Computed values

ordered SnS1.25Te0.75 in P3m1, no. 156 | rev-vdW-DF2 | volume per atom: 26.1 Å³/atom
C2Cl16Si6 in P-1, no. 2, at 4.5 GPa | rVV10 | volume per atom: 20.5 Å³/atom
YPtSiGe in Amm2, no. 38 | MACE-MPA-0 (machine-learned potential) | volume per atom: 19.3 Å³/atom
ordered Cs0.5Na0.5BiTi2O6 in Amm2, no. 38 | DFT (r2SCAN) | volume per atom: 13.9 Å³/atom
NbW7 in P4/mmm, no. 123, at 12 GPa | DFT (PBEsol) | volume per atom: 15.3 Å³/atom
C20H14N2 in P-1, no. 2, at 2 GPa | PET-OMat-S+D3(BJ) (machine-learned potential) (remark: doubtful: it relaxed to a cell whose proportions differ from the given one's by over 8%) | volume per atom: 8.2 Å³/atom [measured: C20H14N2 (P-1) at ambient pressure: volume 9.23 Å³/atom (293 K, diffraction)]
Rb4MoS4 in P-43m | DFT (LDA) | volume per atom: 29.9 Å³/atom
ordered BeSnP1.5As0.5 in C2, no. 5 | r2SCAN+SOC | volume per atom: 20.4 Å³/atom
L12 Pd3Sn in Pm-3m, no. 221, -3% biaxial strain in the (001) plane | TM | volume per atom: 15.4 Å³/atom [measured: unstrained Pd3Sn (Pm-3m): volume 15.71 Å³/atom (diffraction)]
Pt6ZnSb in P4/mmm, no. 123, +2.4% biaxial strain in the (001) plane | PET-OMat-S (machine-learned potential) | volume per atom: 16.2 Å³/atom
CoIn2 in Fddd, no. 70, at 5 GPa | hybrid DFT (HSE06) | volume per atom: 17.1 Å³/atom [measured: CoIn2 (Fddd) at ambient pressure: volume 18.46 Å³/atom (diffraction)]
Hf5In3 in Cmmm, no. 65 | PET-OMAD-S (machine-learned potential) | volume per atom: 21.1 Å³/atom